compound	space group	case	lab value	functional	remark	result
cubic Mg$_2$SiO$_4$ (magnesium orthosilicate)	Fd-3m, #227	Lu dopant on a Mg site, 1 in every 8 substituted	undoped Mg2SiO4 (forsterite, Pnma): band gap 8.8 eV	HISS	-	calculated largest spacing between adjacent energy levels near the Fermi level 5.480 eV; calculated ε(lowest unoccupied) − ε(highest occupied) 1.184 eV; net spin magnetic moment per cell 1 Bohr magnetons
monoclinic MgZn$_3$SeTe$_3$	Cm, #8	neutral Te vacancy (next to 4 Zn), 32 atoms per supercell	-	hybrid DFT (HSE06)	-	calculated largest spacing between adjacent energy levels near the Fermi level 1.612 eV; calculated ε(lowest unoccupied) − ε(highest occupied) 1.612 eV
monoclinic Li$_2$YBiTe$_4$	P2/m, #10	-	-	hybrid DFT (HSE06)	-	calculated largest spacing between adjacent energy levels near the Fermi level 1.794 eV; calculated ε(lowest unoccupied) − ε(highest occupied) 1.794 eV
orthorhombic Cu$_2$HgSiS$_4$	Pmn2$_1$, #31	Te dopant on a Cu site, 1 in every 8 substituted	-	DFT-PBEsol	-	calculated largest spacing between adjacent energy levels near the Fermi level 0.895 eV; calculated ε(lowest unoccupied) − ε(highest occupied) 0.000 eV
Bi2O2Se	I4/mmm	Pd substituting for Bi, 1 in 10	-	hybrid DFT (HSE06)	-	calculated largest spacing between adjacent energy levels near the Fermi level 1.657 eV; calculated ε(lowest unoccupied) − ε(highest occupied) 0.000 eV
tetragonal Si$_9$C	I-4, #82	neutral Si vacancy (site 1 of 3), 30 atoms per supercell	-	hybrid DFT (HSE06)	-	calculated largest spacing between adjacent energy levels near the Fermi level 0.349 eV; calculated ε(lowest unoccupied) − ε(highest occupied) 0.349 eV
rhombohedral LiSr$_3$NbO$_6$	R-3c, #167	Na dopant on a Li site, 1 in every 4 substituted	-	mBEEF	-	calculated largest spacing between adjacent energy levels near the Fermi level 3.926 eV; calculated ε(lowest unoccupied) − ε(highest occupied) 3.926 eV
rhombohedral Li$_4$SrAs$_2$	R-3m, #166	-	-	hybrid DFT (HSE06)	-	calculated largest spacing between adjacent energy levels near the Fermi level 1.492 eV; calculated ε(lowest unoccupied) − ε(highest occupied) 1.492 eV
Ba2SrV2O8	R-3m	neutral V vacancy, 26-atom cell	-	RS-DDH	doubtful: the cell's symmetry or starting geometry may have kept it from a lower structure	calculated largest spacing between adjacent energy levels near the Fermi level 2.689 eV; calculated ε(lowest unoccupied) − ε(highest occupied) 2.689 eV; net spin magnetic moment per cell 1 Bohr magnetons; maximum local spin moment 0.264 Bohr magnetons
tetragonal Ge$_2$Si$_3$	I4$_1$, #80	-	-	DFT-PBEsol	-	calculated largest spacing between adjacent energy levels near the Fermi level 0.423 eV; calculated ε(lowest unoccupied) − ε(highest occupied) 0.423 eV
tetragonal Rb$_2$TiCl$_4$Br$_2$	I4/mmm, #139	-	-	hybrid DFT (HSE06)	-	calculated largest spacing between adjacent energy levels near the Fermi level 3.113 eV; calculated ε(lowest unoccupied) − ε(highest occupied) 3.113 eV
monoclinic Ca$_2$CrTaO$_6$	C2/m, #12	neutral Cr antisite on the Ca site, 40 atoms per supercell	-	DD-RSH-CAM	not the ground state	calculated largest spacing between adjacent energy levels near the Fermi level 4.708 eV; calculated ε(lowest unoccupied) − ε(highest occupied) 4.708 eV; net spin magnetic moment per cell 16 Bohr magnetons; maximum local spin moment 3.407 Bohr magnetons
γ-indium monoselenide	-	-	band gap 1.26 eV (300 K, Photoluminescence)	hybrid DFT (HSE06)	-	calculated largest spacing between adjacent energy levels near the Fermi level 1.152 eV; calculated ε(lowest unoccupied) − ε(highest occupied) 1.152 eV
rhombohedral TlTaF$_6$	R-3m, #166	neutral F self-interstitial, 24 atoms per supercell	-	hybrid DFT (HSE06)	-	calculated largest spacing between adjacent energy levels near the Fermi level 3.614 eV; calculated ε(lowest unoccupied) − ε(highest occupied) 1.541 eV; net spin magnetic moment per cell 1 Bohr magnetons; maximum local spin moment 0.555 Bohr magnetons
Na2GaI3	C2/m	Te substituting for I (site 1 of 2), 1 in 15	-	mBJ	-	calculated largest spacing between adjacent energy levels near the Fermi level 2.064 eV; calculated ε(lowest unoccupied) − ε(highest occupied) 0.629 eV
tetragonal Ag$_2$CuVTe$_4$	P-42m, #111	-	-	DFT (LDA)	-	calculated largest spacing between adjacent energy levels near the Fermi level 0.357 eV; calculated ε(lowest unoccupied) − ε(highest occupied) 0.357 eV
monoclinic AgFeZr$_2$F$_{11}$	C2/m, #12	Lu dopant on a Zr site, 1 in every 4 substituted	-	WC	doubtful	calculated largest spacing between adjacent energy levels near the Fermi level 0.921 eV
α-germanium nitride	-	-	-	DD-RSH-CAM	-	calculated largest spacing between adjacent energy levels near the Fermi level 4.686 eV; calculated ε(lowest unoccupied) − ε(highest occupied) 4.686 eV
K2FeGeTe4	I-42m	neutral K vacancy, 32-atom cell	-	hybrid DFT (HSE06)	-	calculated largest spacing between adjacent energy levels near the Fermi level 0.217 eV; net spin magnetic moment per cell 17 Bohr magnetons; maximum local spin moment 3.725 Bohr magnetons
trigonal Ga$_3$AlAs$_4$	P3m1, #156	neutral Al antisite on the Ga site (site 3 of 6), 48 atoms per supercell	Ga0.75Al0.25As (alloy, F-43m): band gap 1.81 eV (film, 300 K, direct, reflectivity)	DFT (LDA)	-	calculated largest spacing between adjacent energy levels near the Fermi level 0.496 eV; calculated ε(lowest unoccupied) − ε(highest occupied) 0.496 eV
ScSeS	C2/m	neutral H interstitial, 36-atom cell	-	hybrid DFT (HSE06)	-	calculated largest spacing between adjacent energy levels near the Fermi level 0.754 eV
rhombohedral Cd$_3$Hg$_2$Zn$_2$S$_7$	R3m, #160	-	-	hybrid DFT (HSE06)	-	calculated largest spacing between adjacent energy levels near the Fermi level 1.269 eV; calculated ε(lowest unoccupied) − ε(highest occupied) 1.269 eV
ilmenite cadmium metastannate	R-3, #148	Be dopant on a Sn site, 1 in every 8 substituted	undoped CdSnO3 (ilmenite, R-3): band gap 3.07 eV	hybrid DFT (HSE06)	-	calculated largest spacing between adjacent energy levels near the Fermi level 1.145 eV; calculated ε(lowest unoccupied) − ε(highest occupied) 1.031 eV; net spin magnetic moment per cell 2 Bohr magnetons; maximum local spin moment 0.593 Bohr magnetons
monoclinic Cs$_2$PdSb$_2$	C2/c, #15	Pt dopant on a Pd site, 1 in every 6 substituted	-	HSE03+SOC	-	calculated largest spacing between adjacent energy levels near the Fermi level 1.087 eV; calculated ε(lowest unoccupied) − ε(highest occupied) 1.087 eV